Simulation summary

Crystal	Space group	Case	Functional	Remark	Mean atomic volume [Å^3/atom]	measured
Np2Pt2In	No. 127	-	LDA	not the ground state	21	-
Hf6NiBi2	P-62m	-	r²SCAN	-	21	-
VReSe4	No. 8	-	HSE06+D3(BJ)	-	19	-
PdPt2NiGe2	No. 156	-1.5% [1-100] uniaxial strain	GGA-PBEsol	-	15	-
Ti2Co3NiAl10	No. 38	-	GGA-PBEsol	-	13	-
Ti2Co4ZnAl	No. 123	-	MACE-MPA-0 (machine-learned potential)	-	12	-
CrPt4Cu3	No. 139	-	MACE-MPA-0 (machine-learned potential)	-	14	-
TiCo2IrSi5	No. 156	(0001) biaxial strain, ε = +1%	optB88-vdW	-	14	-
Ag2Cu5	No. 139	initialized in the I4/mmm phase	SevenNet-l3i5 (machine-learned potential)	-	14	-
Cu2ZnGeSe4	Pmn21	-0.8% biaxial strain in the (100) plane	PET-OMAD-S (machine-learned potential)	-	21	unstrained Cu2ZnGeSe4 (I-42m): volume = 21.73 Å³/atom (diffraction)
BaAgSb	No. 187	-	PBEsol+D3(BJ)	-	29	BaAgSb (P63/mmc): volume = 30.99 Å³/atom (diffraction)
CoGe	P6/mmm	-	r²SCAN	-	13	-
ZnTe	No. 160	-	Stillinger-Weber (force field)	-	28	ZnTe (F-43m): volume = 28.22 Å³/atom (diffraction)
Xe	No. 229	P = 0.5 GPa	HSE06+D3	-	61	-
HfTaGe	No. 139	-	GGA-PBEsol	-	18	-
Sr2Pt6Si	No. 12	-	PET-OMat-S (machine-learned potential)	-	19	-
CaZnV2O7	No. 5	-	r²SCAN	-	13	-
SrZnSn	P-6m2	-	HSE03	-	29	-
Nb2TaVGe2	No. 71	-	MACE-MPA-0 (machine-learned potential)	-	16	-
Zr3Sc3Rh4In6	No. 38	P = 16 GPa	PET-OMat-S (machine-learned potential)	-	18	-
Cu2GeS3	No. 44	-	PET-OMAD-S (machine-learned potential)	-	18	-
Ti3C2Si MAX phase	-	-	HSEsol	-	12	volume = 11.96 Å³/atom (diffraction)
Mo2ReS4Se2	No. 8	(001) biaxial strain, ε = +0.75%	rev-vdW-DF2	-	19	-
CuGe2As3	No. 9	-	MACE-MPA-0 (machine-learned potential)	-	22	-
CH3Cl	P21/c	-	PET-OMat-S+D3(BJ) (machine-learned potential)	-	13	-
In2Si2O7	No. 227	P = 15 GPa	PET-OMat-S (machine-learned potential)	-	9	In2Si2O7 (C2/m) at ambient pressure: volume = 11.89 Å³/atom (300 K, diffraction)
Cd2Zn3SSe4	No. 160	-	PBEsol+D3(BJ)	-	23	-
Hf3PtS8	No. 164	-	rev-vdW-DF2	-	21	-
Ni2AgSn	No. 40	P = 6 GPa	GGA-PBEsol	-	14	-
Zr2Ir3CuSi4	P-4m2	-	PET-OMat-S (machine-learned potential)	-	16	-
B7As3Sb4	R3	-3.6% biaxial strain in the (0001) plane	r²SCAN	-	15	-
Hf2RhCu3	No. 99	-	PET-MAD-S 1.6 (machine-learned potential)	-	15	-